DFT results

- Pt6CrV in P-6m2: r2SCAN elastic constant C44 53.82 GPa, Poisson's ratio (Hill average) 0.358, longitudinal speed of sound in a polycrystal 4.431 km/s, transverse speed of sound in a polycrystal 2.081 km/s, elastic Debye temperature 284.3 K
- TeSe2 in P41212: SCAN median energy of the optical transitions 2.484 eV
- barium borate (BaB2O4) in R3c: PBEsol lowest optical phonon at the zone centre (negative if imaginary) 54.02 cm⁻¹, mean electronic relative permittivity 2.877, long-wavelength refractive index (mean over directions) 1.696, birefringence (extraordinary less ordinary index) -0.134; vs lab value: refractive index = 1.66 (β, single crystal), size of the birefringence = 0.11 (β, single crystal, approximate)
- CdCa2O3 in C2/c: SevenNet-l3i5 (machine-learned potential) transverse speed of sound in a polycrystal 3.455 km/s, elastic Debye temperature 475.7 K
- PdNbSi in Pnma: r2SCAN longest distance from Pd to its first shell of neighbours 2.499 Å
- antiperovskite AlTi3N, -3% biaxial strain in the (111) plane: mBJ calculated band gap 0.0 eV
- C4H8N2O4 in C2/m, at 2 GPa: HSE06+D3 volume 9 Å³/atom; vs lab value: C4H8N2O4 (C2/m) at ambient pressure: volume = 9.35 Å³/atom (diffraction)
- PtTaSe3Te in Cm: MS-B86bl density of states within about 0.2 eV of the Fermi level 0.541 states/eV per atom
- PtVTa5Sb in Pmm2: SevenNet-l3i5 (machine-learned potential) volume 18 Å³/atom
- PtSCl2 in P-1, +2.4% biaxial strain in the (100) plane, other dimensions held: DD-RSH-CAM calculated smallest direct gap 3.721 eV
- selenium(IV) oxide (SeO2) in Fm-3m: BEEF-vdW calculated band gap 0.7 eV
- Mn2FePt9 in P-3m1: HSE06 net magnetic moment 1.3 μB/atom
- C18H10I2O2S2 in P21/c: LDA mean electron effective mass 1.46 m_e
- AgAuTi2 in Pmm2: LDA net magnetic moment 0.2 μB/atom
- Be3N2 in P63/mmc, +3% biaxial strain in the (0001) plane: HSE06 lattice constant a 2.915 Å, lattice constant c 9.601 Å, density 2.588 g/cm³, mean distance to the nearest neighbour 1.695 Å, shortest distance from N to its first shell of neighbours 1.651 Å, longest distance from N to its first shell of neighbours 1.842 Å; vs lab value: unstrained Be3N2 (P63/mmc): a = 2.841, c = 9.693 Å (diffraction); unstrained Be3N2 (β, hexagonal, P63/mmc): density = 2.71 g/cm³ (theoretical density)
- mercury dichloride (HgCl2) in P-3m1: rev-vdW-DF2 (remark: doubtful: two programs disagree under rev-vdW-DF2) energy relative to the Pnma structure 41.62 meV/atom